Calculated properties

| formula | symmetry | case | method | remark | result | measured |
|---|---|---|---|---|---|---|
| LaYAl2O6 | R32 | +2.4% biaxial strain in the (0001) plane, other dimensions held | PBE | - | strain-induced change in total energy 17.14 meV/atom; half-trace of the in-plane stress tensor (compression negative) 10.44 GPa | - |
| AuCo4In3 | P-6m2 | under 2.5 GPa pressure | r²SCAN | - | total magnetic moment per atom 0.95 μB/atom | - |
| GeSn2C2 | Imm2 | under 0.5 GPa pressure | LDA | - | atomic volume 16.8 Å³ per atom | - |
| HfZrSiGeO8 | Cm | - | PBEsol | - | calculated smallest valence-to-conduction band gap at the same k-point 3.761 eV | - |
| Nb2S5 | I4/mmm | - | PBE | - | atomic volume 34.6 Å³ per atom | - |
| HfVCSi | R3m | - | PBE | - | calculated band gap 0.00 eV | - |
| SnPt3SSe7 | P3m1 | +2.4% biaxial strain in the (0001) plane | r²SCAN+rVV10 | - | mean density of states in a window of roughly ±0.4 eV centred on EF 0.190 states/eV per atom | - |
| K5NaS3 | P-62m | - | B3LYP | - | calculated smallest valence-to-conduction band gap at the same k-point 2.720 eV | - |
| Sr2NbTiO6 | P4/mmm | uniaxial [001] strain of +2% | PET-OMAD-S (machine-learned potential) | - | atomic volume 12.6 Å³ per atom | - |
| AgAlO2 | P63/mmc | at 8 GPa | SevenNet-l3i5 (machine-learned potential) | doubtful: it includes the strain energy of another functional's geometry | enthalpy with the I4mm phase taken as zero -968.7 meV/atom | - |
| LuCo4B | P6/mmm | ferromagnetically ordered | r²SCAN+rVV10 | - | calculated band gap 0.00 eV | - |
| titanium orthosilicate (TiSiO4) | P63mc | - | SevenNet-0 (machine-learned potential) | without LO-TO splitting | ω_max(Γ) 1120 cm⁻¹ | - |
| L12 lanthanum tristannide | - | - | PBE | without LO-TO splitting | ω_max(Γ) 137 cm⁻¹ | - |
| HfVO4 | P-4m2 | - | LAK | - | largest atomic spin magnetic moment 1.095 Bohr magnetons | - |
| cinnabar mercury telluride | P3121 | with the lattice vectors of CdTe | GW (G0W0@PBE) | - | calculated smallest valence-to-conduction band gap at the same k-point 0.872 eV | unstrained HgTe (F-43m): band gap 0.0 eV (300 K) |
| HfTi7Si8 | Cm | -0.8% uniaxial strain along [010] | r²SCAN | - | longest Si–neighbour distance in the first coordination sphere 2.813 Å; average transverse strain 0.231 % | - |
| PtNi2TeO6 | R3 | uniaxial [11-20] strain of -0.8% | PBE | - | total magnetic moment per atom 0.40 μB/atom | - |
| B6N5P | Cm | +2.4% isotropic strain within the (001) plane | LDA | - | directionally averaged hole effective mass (harmonic mean) 0.376 m₀ | - |
| antifluorite Mg2Sn | Fm-3m | at 4 GPa | r²SCAN | - | atomic volume 23.8 Å³ per atom | Mg2Sn (Fm-3m) at ambient pressure: volume 25.80 Å³/atom (diffraction) |
| mercuric iodide (HgI2) | - | 2D sheet | LDA | - | electron effective mass m* 0.43 m₀ | - |
| CoNiO2 | P2/m | - | PBE | - | mass density 6.654 g/cc; mean distance to the closest neighbouring atom 2.096 Å; a 3.032 Å; unit cell dimension b 2.896 Å; c-axis length 4.253 Å; interaxial angle β in the conventional cell 90.13 deg | - |
| Zr2NbWC4 | C2/m | uniaxial [100] strain of -2.4% | r²SCAN | - | longest Zr–neighbour distance in the first coordination sphere 2.328 Å; average transverse strain 0.618 % | - |
| rutile niobium dioxide | - | - | PBEsol | doubtful: it includes the strain energy of another functional's geometry | formation energy from the elements -2.61 eV atom⁻¹ | formation enthalpy -797 kJ/mol (rutile type) |
| cubic CsO4Cl | F-43m | +1% uniaxial strain along [110] | LDA | - | strain-induced change in total energy 0.128 meV/atom; uniaxial stress σ (positive in tension) 0.235 GPa | - |